Calculated properties

MACE-MPA-0 (machine-learned potential) predicts that hcp La in P63/mmc has a volume of 37.4 Å³/atom. Experimentally, La (Fm-3m) has a volume of 37.13 Å³/atom (diffraction). DFT (PBEsol) gives Sc3BSn in Pm-3m (+2% [111] uniaxial strain) a volume of 19.7 Å³/atom. Experiment gives unstrained Sc3BSn (Pm-3m) a volume of 19.10 Å³/atom (diffraction).